Computed values

DFT (PBEsol) gives Sc2Ga2YN5 [I-4m2] a V/N of 13.7 Å^3/atom.

DFT (PBEsol) predicts that Mo3InTe3 [P63/m] has a V/N of 24.3 Å^3/atom.

DFT (PBE) gives BiSb3S2Te4 [Cm, monoclinic] a V/N of 32.8 Å^3/atom.

DFT (PBEsol) gives ordered Ge0.75Si0.25 [Cm, monoclinic] a V/N of 22.1 Å^3/atom.

MACE-MPA-0 (machine-learned potential) gives BaSrZrTiO6 [Pmm2] a V/N of 14.1 Å^3/atom.

r2SCAN meta-GGA gives BaSrNiWO6 [F-43m, cubic] a V/N of 12.8 Å^3/atom.

r2SCAN meta-GGA gives ordered InSe0.75S0.25 [Pm-3m, cubic] a V/N of 24.6 Å^3/atom.

r2SCAN meta-GGA gives ordered Sr0.5Ca0.5F2 [P4/mmm, tetragonal] a V/N of 14.8 Å^3/atom.

DFT (PBE) predicts that Cr [Im-3m, cubic] has a V/N of 11.5 Å^3/atom. Experiment gives it a volume of 11.99 Å³/atom (diffraction).

DFT-LDA gives ordered ZrPtSi1.5Ge0.5 [Pmm2, orthorhombic] a V/N of 16.2 Å^3/atom.

r2SCAN meta-GGA predicts that ordered In0.25Al0.75P0.25As0.75 [Pm, monoclinic] has a V/N of 23.5 Å^3/atom.

PET-OMAD-S+D3(BJ) (machine-learned potential) gives HfSnO4 [P21/m, monoclinic] a V/N of 11.3 Å^3/atom.

PET-MAD-S 1.6 (machine-learned potential) predicts that In3PAsSb [Imm2] has a V/N of 29.5 Å^3/atom.

r2SCAN meta-GGA gives ZrTi2N3 [Immm, orthorhombic] a V/N of 10.5 Å^3/atom.

MACE-MPA-0+D3(BJ) (machine-learned potential) gives ordered Sb2S1.5Se1.5 [P21/m, monoclinic] a V/N of 25.8 Å^3/atom.

DFT (PBE) predicts that SnGe2SeTe2 [P3m1, trigonal] has a V/N of 28.1 Å^3/atom.

DFT (PBEsol) gives Ti3CN2 [Immm] a V/N of 9.5 Å^3/atom.

PET-MAD-S 1.6 (machine-learned potential) gives C54 TiGe2 [Fddd, orthorhombic] a V/N of 15.9 Å^3/atom. In the lab, it shows a volume of 15.97 Å³/atom (diffraction).

r2SCAN meta-GGA gives ordered Hf0.8Zr0.2N [Immm, orthorhombic] a V/N of 11.6 Å^3/atom.

MACE-MPA-0 (machine-learned potential) gives CdHgSSe [R3m] a V/N of 28.7 Å^3/atom.

PW91 predicts that tetragonal SiS2 has a V/N of 23.0 Å^3/atom. Measurements on it find a volume of 21.34 Å³/atom (diffraction).

SevenNet-l3i5 (machine-learned potential) predicts that Hf3SiO8 [Immm] has a V/N of 11.5 Å^3/atom.

PET-OMat-S (machine-learned potential) predicts that Ta2Mo2AsP3 [Cm] has a V/N of 15.7 Å^3/atom.

DFT (PBEsol) gives ordered GeTe0.75Se0.25 [R3m, rhombohedral] a V/N of 25.3 Å^3/atom.

DFT-LDA predicts that B2 CoAl [Pm-3m] has a V/N of 10.8 Å^3/atom.

rigid-ion Morse (force field) gives CoNi2O3 [P-3m1, trigonal] a V/N of 9.3 Å^3/atom.

MACE-MPA-0 (machine-learned potential) gives AsTe [P63/mmc, hexagonal] a V/N of 25.9 Å^3/atom.

WC gives Be3La2As4 [P-6m2, hexagonal] a V/N of 23.6 Å^3/atom.

DFT (PBE) predicts that ordered Ba0.5Sr0.5Hf0.5Ti0.5O3 [I-4, tetragonal] has a V/N of 13.5 Å^3/atom.

DFT (PBEsol) gives ordered Mg0.25Cd0.5Zn0.25Te0.75Se0.25 [P1, triclinic] a V/N of 30.6 Å^3/atom.

DFT (PBEsol) gives LaInO3 [R-3c] a V/N of 13.9 Å^3/atom. Experiment gives LaInO3 (Pnma) a volume of 13.97 Å³/atom (295 K, diffraction).

MEAM (force field) gives FePd [R-3m] a V/N of 13.7 Å^3/atom.